DFT results

At the r2SCAN+rVV10 level, rhombohedral magnesium scandium telluride MgSc2Te4 in #166 shows a V/N of 29.0 Å^3/atom.
At the r2SCAN level, Zr3N4 in C2/m shows a V/N of 12.3 Å^3/atom. In the lab, Zr3N4 (I-43d) shows a volume of 10.94 Å³/atom (diffraction).
According to r2SCAN, triclinic Hg16Cd15PtO16Se16 in #1 has a V/N of 21.2 Å^3/atom.
At the r2SCANh level, tetragonal Li-La-Bi compound LiLaBi2 in #129 shows a V/N of 28.6 Å^3/atom.
At the r2SCAN level, V64MoSi31C32 in P-6m2 shows a V/N of 11.2 Å^3/atom.
According to HSE06+D3, AgHg2AlSe4 in I-42m has a V/N of 25.8 Å^3/atom.
At the r2SCAN+rVV10 level, Ni2BiS in Fmm2 shows a V/N of 17.2 Å^3/atom.
According to r2SCAN, α-BaAlF5 has a V/N of 13.4 Å^3/atom. When it is measured, the volume is 13.55 Å³/atom (diffraction).